First-principles data

At the optB88-vdW level, a (010)-oriented iron(II) diphosphate surface (C2/m, #12) (8.0 Å film) shows a workfunction of 4.47 eV.
Experimentally, undoped AgNCO (Cmcm) has an optical gap of 4.0 eV (optical). At the DFT-LDA level, Ti substituting for Ag in AgNCO (Cmcm) (8.33% Ti) (remark: doubtful: the moment doesn't fit the electron count, so bands are partly filled on this k-mesh) shows a calculated largest energy gap near the Fermi level of 1.181 eV and a calculated energy gap between occupied and unoccupied states of 0.000 eV.
According to r2SCAN+SOC, a neutral missing indium atom (v_{In}) in Pt6AgIn (P4/mmm, #123) (32-atom cell, from the pure elements) has an E_form of 2.52 eV.
According to HSE06 hybrid DFT, a (110)-oriented PtAuAgZn surface (P4mm, #99) (8.1 Å film) has a workfunction of 4.66 eV.
At the DFT (PBEsol) level, Na2PtTe2 (Cmc21, #36) shows a hole eff. mass (directional harmonic avg.) of 0.884 m₀, an arithmetic mean of the Voigt and Reuss shear moduli of 8.93 GPa, an E_Hill of 24.08 GPa, a VRH Poisson's ratio of 0.348 and a longitudinal acoustic velocity (polycrystalline average) of 2.497 km/s.
At the BEEF-vdW level, a (11-20)-oriented RuAgCu2 surface (P3m1, #156) (6.6 Å film) shows an electronic DOS in a window of about ±0.2 eV centered on the Fermi energy of 0.701 states/eV per atom and a maximum local spin moment of 0.000 μB.
According to DFT (PBEsol), a (100) film of MnPd2Ga (about 8 Å thick ({110} on the underlying tetragonal axes), with Cd for the outermost Ga) has a workfunction of 4.36 eV.
At the DFT-LDA level, a (11-20)-oriented Pd2CuAl3 surface (P-3m1, #164) (6.4 Å film) (remark: doubtful: it includes the strain energy of another functional's geometry) shows a surface energy σ of 1.48 J m-2.
According to r2SCAN meta-GGA, silver incorporated on the titanium sublattice (Ag_{Ti}) in MAX-phase Ti2GaC (1 in 16) has a lattice constant a of 3.074 angstrom, a c of 13.41 angstrom, an average of the 3 shortest interatomic distances from the doping site of 2.438 angstrom and a ΔV/V (per-atom volumes) of 0.738 %.
At the r2SCAN meta-GGA level, beta-lithium alanate shows a lattice constant a of 4.565 angstrom.
At the HSE06 hybrid DFT level, cadmium incorporated on the vanadium sublattice (Cd_{V}) in rutile vanadium(IV) oxide (P42/mnm, #136) (1 in 8) shows a total spin magnetic moment of the cell of 5 μB and a maximum local spin moment of 1.527 μB.
At the HSE06 hybrid DFT level, YFeF6 (Fm-3m) shows a maximum local spin moment of 4.299 μB.